Calculated properties

rhombohedral ordered Sc0.5Al0.5N [R3m], ε_[0001] = +1%, uniaxial by HSE06 => calculated direct band gap 4.447 eV
tetragonal Rb2SF4Br2 [I4/mmm], same cell size and shape as Rb2SeF4Br2 by SCAN0 => calculated direct band gap 2.926 eV
triclinic H2InBr5 [P1] by rVV10 => calculated direct band gap 2.209 eV
open-framework Si (Si24) [Cmcm], -0.5% biaxial strain in the (010) plane by r2SCAN => calculated direct band gap 0.774 eV [observed: unstrained Si (Cmcm): smallest direct gap 1.39 eV (powder, optical absorption edge)]
tetragonal Al2S2Te [I41md] by HSE06 => calculated direct band gap 3.727 eV, directional harmonic mean hole mass ⟨1/m_h*⟩⁻¹ 1.727 m₀
GaAlAsSb [R3m], +3% shear strain between [11-20] and [0001] by HSE06 => calculated direct band gap 0.463 eV
rhombohedral LaRhF6 [R-3], same cell size and shape as YRhF6 by rev-vdW-DF2 (remark: doubtful: it relaxed to a cell whose proportions differ from the given one's by over 8%) => calculated direct band gap 2.086 eV
tetragonal CsMg4P2As [P4/mmm] by r²SCANh => calculated direct band gap 2.289 eV
MgF2 [Pa-3], at 2 GPa by HSE06 => calculated direct band gap 9.571 eV [observed: MgF2 (P42/mnm) at ambient pressure: band gap 12.0 eV]
tetragonal Zn2GeSiN4 [I-4] by HSE06 => calculated direct band gap 4.032 eV
monoclinic ordered InTe0.5Se0.5 [Cm], ε_[010] = +1%, uniaxial by HISS+SOC => calculated direct band gap 1.709 eV
orthorhombic Mg2Zn2S3Te [Amm2], pressure: 3 GPa by LDA => calculated direct band gap 0.881 eV